DFT results

We ran PET-OMAD-S (machine-learned potential) on In3NaP2Te2 (space group P-4m2, tetragonal) and found that its E_form is -0.3 eV/atom.

When SnTiS3Te (space group P3m1, trigonal) is calculated with HSE06+D3(BJ), the E_form is -0.9 eV/atom.

When CdCu2O4 (space group I4_1/amd, tetragonal) is calculated with DFT (PBEsol), the E_form is -0.7 eV/atom.

When Ge6SSe4Te (space group P3m1) is calculated with r2SCAN meta-GGA (remark: doubtful: it relaxed to a cell whose proportions differ from the given one's by over 8%), the E_form is -0.1 eV/atom.

When PdCaGe (space group P6_3/mmc, hexagonal) is calculated with r2SCAN+SOC, the E_form is -0.7 eV/atom.

We ran r2SCAN meta-GGA on InLaSe2 (space group R3m, rhombohedral) and found that its E_form is -1.5 eV/atom.

When In4NSbPAs (space group Cm, monoclinic) is calculated with mBEEF, the E_form is -0.1 eV/atom.

When CaSrSF2 (space group I4mm, tetragonal) (1/1 superlattice) is calculated with DFT (PBEsol), the E_form is -3.2 eV/atom.

When BeKSb (space group P-6m2, hexagonal) is calculated with PET-MAD-S 1.6+D3(BJ) (machine-learned potential), the E_form is -0.4 eV/atom.

We ran r2SCAN meta-GGA on WLuN3 (space group P2_1/m, monoclinic) and found that its E_form is -1.2 eV/atom.

We ran DFT (PBEsol) on PbSr3Se4 (space group Pmmm, orthorhombic) and found that its E_form is -1.7 eV/atom.

When L12 PbPt3 (space group Pm-3m, cubic) is calculated with WC, the E_form is -0.1 eV/atom.

When AuVO3 (space group R-3) is calculated with r2SCAN meta-GGA, the E_form is -1.5 eV/atom.

When PdAu (space group I4_1/amd, tetragonal) is calculated with MACE-MPA-0 (machine-learned potential), the E_form is -0.1 eV/atom.

When CdSbCl (space group P21/m) is calculated with optB88-vdW, the E_form is -0.7 eV/atom.

We ran DFT (PBEsol) on Ga3Cu2Sc (space group P6/mmm, hexagonal) and found that its E_form is -0.3 eV/atom.

We ran DFT-LDA on Cs2TaBiO6 (space group Fm-3m) (remark: doubtful: it includes the strain energy of another functional's geometry) and found that its E_form is -2.1 eV/atom.

We ran HSE06 hybrid DFT on Cd3S2Se (space group Cmc21) and found that its E_form is -0.8 eV/atom.

We ran MACE-MPA-0 (machine-learned potential) on LiNa2Sb (space group F-43m, cubic) and found that its E_form is -0.5 eV/atom.

We ran optB88-vdW on BAl3P3As (space group Pm, monoclinic) and found that its E_form is -0.4 eV/atom.

When Al2AgTi (space group P4/mmm, tetragonal) is calculated with RPA@r2SCAN, the E_form is -0.2 eV/atom.

We ran HSE06 hybrid DFT on AuNb2B2 (space group Cmmm, orthorhombic) (remark: doubtful: it includes the strain energy of another functional's geometry) and found that its E_form is -0.6 eV/atom.

When AlAg2Y3 (space group P-3m1, trigonal) is calculated with r2SCAN meta-GGA, the E_form is -0.4 eV/atom.

When La4Zn4Ge2InSn (space group Imm2, orthorhombic) is calculated with DFT (PBEsol), the E_form is -0.6 eV/atom.

When PdV2N (space group P6_3/mmc, hexagonal) is calculated with DFT (PBEsol), the E_form is -0.9 eV/atom.

When InGa3N3As (space group P3m1, trigonal) is calculated with HSE06 hybrid DFT, the E_form is -0.3 eV/atom.

When PdF4 (space group I4_1md, tetragonal) is calculated with DFT (PBEsol), the E_form is -1.2 eV/atom.

In the lab, LuPO4 (I41/amd) shows a formation enthalpy of -1956 kJ/mol (powder, 298.15 K, oxide-melt solution calorimetry). We ran MACE-MPA-0+D3(BJ) (machine-learned potential) on LuPO4 (space group P4/nbm, tetragonal) and found that its E_form is -3.1 eV/atom.

When KAsF6 (space group R-3, rhombohedral) is calculated with optB88-vdW, the E_form is -2.5 eV/atom.

We ran DFT (PBEsol) on Hf4CoPd (space group P4/mmm) and found that its E_form is -0.4 eV/atom.

We ran DFT (PBEsol) on PtHfO4 (space group I4_1md, tetragonal) and found that its E_form is -2.0 eV/atom.

When AlZr2N (space group R-3m, rhombohedral) is calculated with r2SCAN meta-GGA, the E_form is -1.2 eV/atom.